First-principles data

Q: What does PBEsol give for intermetallic NiFe (R3̄m) (+0.5% uniaxial strain along [0001])?
A: The cell volume per atom is 10.8 Å³/atom.
As measured, unstrained NiFe (P4/mmm) has a volume of 11.49 Å³/atom (diffraction).

Task: estimate the PBE result for ScInN2 (R-3m) (at 6 GPa).
Answer: cell volume per atom 11.9 Å³/atom

Task: estimate the rev-vdW-DF2 result for Ge₂TiSbTe₅ (P3m1) (-3% uniaxial strain along [11-20]).
Answer: cell volume per atom 27.9 Å³/atom

Task: estimate the PET-OMat-S (machine-learned potential) result for double perovskite Cs₂InSbBr₆ (-1% biaxial strain in the (111) plane).
Answer: cell volume per atom 41.6 Å³/atom

Task: estimate the PBEsol result for B20 manganese monosilicide (-2.4% uniaxial strain along [110]).
Answer: cell volume per atom 11.0 Å³/atom
Experiment gives unstrained MnSi (P213) a volume of 11.84 Å³/atom (diffraction).

Task: estimate the PET-OMAD-S+D3(BJ) (machine-learned potential) result for ordered AlSe₀.₅S₀.₅ (P6̄m2).
Answer: cell volume per atom 21.9 Å³/atom

Task: estimate the PBE result for titanium disilicide (TiSi₂) (Fm3̄m).
Answer: cell volume per atom 17.5 Å³/atom
Experiment gives TiSi2 (Fddd) a volume of 14.14 Å³/atom (diffraction).

Q: What does PBE give for Mg3Al2N4 (C2/c) (-3% uniaxial strain along [001])?
A: The cell volume per atom is 10.9 Å³/atom.

Q: What does MACE-MPA-0 (machine-learned potential) give for ordered Sn₀.₅Si₀.₅Pb₂ (P3m1)?
A: The cell volume per atom is 36.8 Å³/atom.

Q: What does PET-OMAD-S (machine-learned potential) give for Ti4VCN4 (Immm) (-0.5% biaxial strain in the (001) plane)?
A: The cell volume per atom is 9.2 Å³/atom.

Q: What does r2SCAN give for SnPdTe₂S₂ (P2/m)?
A: The cell volume per atom is 25.0 Å³/atom.

Q: What does PET-OMAD-S (machine-learned potential) give for silica (SiO₂) (P2₁2₁2₁) (-0.75% biaxial strain in the (100) plane)?
A: The cell volume per atom is 14.6 Å³/atom.
As measured, unstrained SiO2 (P212121) has a volume of 15.57 Å³/atom (diffraction).